When W substituting for Al in Ti3AlC [R-3m] (1 in 7) is calculated with DFT (PBEsol), the density of states within about 0.4 eV of the Fermi level is 0.602 states/eV per atom.
We ran DFT (r2SCAN) on Cl_{C} in Nb2CN [P-6m2] (substituted fraction x = 1/8) and found that its substitution energy is 2.74 eV.
When SrPdAg [Imma] is calculated with DFT (r2SCAN), the volume is 21.8 Å³/atom.
In experiments on Ba2BiTaO6 (R-3), the band gap is 3.2 eV (film, 40 nm, optical absorption). When As substituting for Bi in Ba2BiTaO6 [C2/m] (1 in 4) is calculated with r²SCAN+rVV10, the computed widest gap near the Fermi level is 3.248 eV and the computed gap between filled and empty levels is 3.248 eV.